Simulation summary

Q: What does GGA-PBE give for a (111)-oriented slab of Au (approx. thickness 12 Å, Cu instead of the outermost Au)?
A: The D(E) averaged from about 0.2 eV below to about 0.2 eV above E_F is 0.328 states/eV per atom.

Q: What does revPBE give for a two-dimensional structure of S3Sb2 (#166) (thickness 1 layer)?
A: The computed energy gap is 0.81 eV.
Measurements on bulk S3Sb2 (orthorhombic stibnite, Pnma) find a band gap of 1.7 eV (single crystal, optical absorption).

Task: estimate the PET-OMat-S (machine-learned potential) result for Al3AsGaSb3 (#160).
Answer: mean atomic volume 28.4 A^3/atom

Q: What does GGA-PBE give for the (010) face of BrIn (#63) (t_film = 6.0 Å)?
A: The VBM depth below vacuum is 5.06 eV.

Task: estimate the PET-OMat-S (machine-learned potential) result for the (100) face of Cr2N5Ti3 (#12) (t_film = 4.2 Å).
Answer: γ_surf 2.11 J/m2

Q: What does GGA-PBEsol give for the (11-20) face of BrCl3Mg2 (#187) (t_film = 10.8 Å)?
A: The E_vac − E_CBM is 3.64 eV.

Task: estimate the PBE+D3(BJ) result for a neutral Sb-on-Ga antisite (SbGa) (next to 3 As and 1 Sb) in CuPt-type AsGa2Sb (28-atom supercell).
Answer: D(E) averaged from about 0.4 eV below to about 0.4 eV above E_F 0.097 states/eV per atom

Q: What does r²SCAN give for the (111) face of Ca2Si (#225) (t_film = 16.6 Å)?
A: The E_vac − E_CBM is 2.04 eV.